Calculated properties

compound & symmetry & case & functional & remark & magnetic moment [μB/atom] & measured \\
\hline
Na3MnNi2O6 & #12 & - & r2SCAN & - & 0.00 & - \\
MgMnSn2H6 & #38 & - & PBE & - & 0.25 & - \\
Sr2TiRuO6 & #87 & fixed Sr2HfRuO6 cell & HSE06 & - & 0.20 & - \\
CoPdF4 & #65 & fixed CoNiF4 cell & PBE & - & 0.19 & - \\
Ni3Fe & #166 & - & LDA & - & 1.01 & Ni3Fe (Pm-3m): saturation moment per atom 1.183 μB (magnetic induction) \\
NiP2O6 & #162 & - & HSE03 & not the ground state & 0.22 & - \\
Mg2CdFeO4 & #123 & - & HSE06 & - & 0.50 & - \\
Cu2ZnSnO4 & #164 & - & PBEsol & doubtful & 0.07 & - \\